Calculated properties

We ran PET-OMat-S (machine-learned potential) on a neutral vacant iron site in FeSbAs [Pmn2₁] (24-atom cell, from the pure elements) and found that its ΔEf is 1.4 eV. When the (101) surface of Cu2Al3 [I4/mmm] (10.9 Å film) is calculated with DFT-r2SCAN (remark: doubtful: it includes the strain energy of another functional's geometry), the surface energy is 1.3 J/m^2. We ran DFT-r2SCAN on the (110) facet of ordered Hf₀.₅Zr₀.₅C [P4/mmm] (7.0 Å film) (remark: doubtful: it includes the strain energy of another functional's geometry) and found that its surface energy is 1.8 J/m^2. We ran DFT (LDA) on a two-dimensional (2D) nanosheet of Bi2Te3-type diindium tritelluride [R-3m] (2 layers) and found that its density of states within about 0.2 eV of the Fermi energy is 0.390 states/eV per atom. We ran DFT-PBE on an arsenic-for-oxygen substitution (site 1 of 5) in Pb₂TiVO₆ [P4/mmm] (16.7% As) and found that its density of states within about 0.4 eV of the Fermi energy is 0.232 states/eV per atom. When RbTlSnF₆ [P3m1] is calculated with DFT-r2SCAN, the mean atomic volume is 17 Å^3/atom. We ran DFT-PBEsol on a (110)-oriented slab of NaI (sodium iodide) (about 11 Å thick) and found that its lattice constant a is 4.529 Å, its unit-cell edge length b is 6.405 Å, its average nearest-neighbour interatomic distance is 3.127 Å and its thickness between the outermost atoms is 9.146 Å. When Al substituting for Si (site 1 of 2) in Ge3Si [P3m1] (1 in 8) is calculated with rSCAN (remark: doubtful: it includes the strain energy of another functional's geometry), the ΔE_sub is 0.2 eV. We ran DFT-PBEsol on a (110)-oriented slab of MgAu (about 9 Å thick, with Y for the outermost Mg) and found that its work function Φ is 3.1 eV. Measurements on bulk Rb2TeCl6 (Fm-3m) find an optical gap of 2.38 eV (300 K, diffuse reflectance). We ran HSE06@PBE on the (111) facet of vacancy-ordered double perovskite rubidium hexachlorotellurate [Fm-3m] (18.3 Å film) and found that its calculated bandgap energy is 3.4 eV. When the (100) facet of Sc₂InN₃ [C2/m] (4.8 Å film) is calculated with CHGNet 0.3.0+D3(BJ) (machine-learned potential), the surface energy is 1.7 J/m^2. We ran DFT-r2SCAN on a cesium-for-rubidium substitution in RbCdScN₂ [Pmm2] (1 in 6) and found that its ΔE_sub is 0.0 eV. When the neutral hydrogen interstitial in cubic dititanium carbide (24-atom cell, C-rich) is calculated with DFT-PBEsol, the ΔEf is -1.2 eV. Experiment gives bulk GaN (cubic, F-43m) a band gap of 3.3 eV. When the (110) facet of zinc-blende gallium(III) nitride (7.9 Å film) is calculated with HSE06@PBE, the calculated bandgap energy is 2.8 eV. We ran WC on the (100) surface of TiMo [Cmmm] (10.9 Å film) (remark: doubtful: it includes the strain energy of another functional's geometry) and found that its surface energy is 2.7 J/m^2. When the (100) surface of NaGeNO [Pca21] (8.4 Å film) is calculated with MACE-MPA-0+D3(BJ) (machine-learned potential), the surface energy is 1.2 J/m^2.